trigonal Mg2PbS3 (space group P-3m1) by r2SCAN+SOC => reciprocal of the direction-averaged inverse hole effective mass 0.413 m_0
rhombohedral B2PN (space group R3m) by SCAN => reciprocal of the direction-averaged inverse hole effective mass 0.300 m_0
orthorhombic TaTi2MoP4 (space group Pmm2) by r2SCAN+D3(BJ)-ATM => net magnetic moment μ 0.11 μB per atom
monoclinic Ba4Pt (space group P2/m) by rev-vdW-DF2 => lowest zone-centre optic mode frequency (negative when imaginary) 25.54 cm-1
Sn2PtS3Se3 (space group P3m1) by r2SCAN+D3(BJ) => ΔEf -0.49 eV per atom
monoclinic HfZrPt2S8 (space group C2/m) by r2SCAN+D3(BJ) => average distance from Hf to its 6 nearest neighbors 2.529 Å, average distance from Zr to its 6 nearest neighbors 2.548 Å
NbP (space group Pnma), on the lattice of WP by PBEsol+DMFT => calculated Eg 0.00 eV; vs lab value: unstrained NbP (I41md): band gap = 0 eV (a metal, no gap)
tetragonal Sc4BiSb3Te4 (space group I4mm), same cell size and shape as Sc4BiSb3Se4 by PBEsol => lowest zone-centre optic mode frequency (negative when imaginary) 52.98 cm-1
spinel CdIn2O4 (space group Fd-3m), biaxially strained by +2% in the (110) plane, cell otherwise fixed by PBEsol => ΔE vs. the undeformed cell 10.49 meV atom⁻¹, avg. in-plane stress (+ = tension) 5.808 GPa
trigonal TiSSe (space group P-3m1) by HSE06+D3(BJ) => average DOS within approximately ±0.2 eV of the Fermi level 0.077 states/eV per atom
La2InGa (space group Fm-3m) by PBEsol => volume 27.7 Å3/atom
Ge4SSeTe2 (space group R3m) by r2SCAN+rVV10+SOC => volume 24.3 Å3/atom
Cd8Se5Te3 (space group P3m1) by AK13 => calculated Eg 1.45 eV
tetragonal Mo2IrSi3 (space group P4/mmm), +3% (110) biaxial strain by PET-OMat-S (machine-learned potential) (remark: without LO-TO splitting) => highest optical phonon frequency at Γ 326 cm-1
orthorhombic Rb2TaCl3F (space group Immm) by HSE06 => calculated Eg 0.00 eV
cubic Cs2AgGaCl6 (space group Fm-3m) by HSE06 => calculated Eg 2.38 eV
rhombohedral Sc2In2Y3N7 (space group R3m) by r2SCAN+D3(BJ)-ATM => ΔEf -1.47 eV per atom
rhombohedral Sc2SbS (space group R-3m) by PBEsol (remark: without LO-TO splitting) => highest optical phonon frequency at Γ 309 cm-1
hexagonal Cr3N (space group P6322) by PET-OMat-S (machine-learned potential) (remark: without LO-TO splitting) => highest optical phonon frequency at Γ 645 cm-1
monoclinic In2Ga2TeSe2S (space group Cm) by r2SCAN+rVV10 => CBM effective mass 0.18 m_0
hexagonal Ca2PtAuP2 (space group P-6m2), +1.5% (001) biaxial strain by PBEsol => lowest zone-centre optic mode frequency (negative when imaginary) 51.83 cm-1
NbPtAg4 (space group F-43m), on the lattice of NbPtCu4 by AM05 => calculated Eg 0.00 eV
tetragonal Mg4PdGa (space group I422) by PBEsol => ΔEf -0.36 eV per atom
Mg5S2Te3 (space group I-4m2) by HSE06 (remark: doubtful) => reciprocal of the direction-averaged inverse hole effective mass 0.584 m_0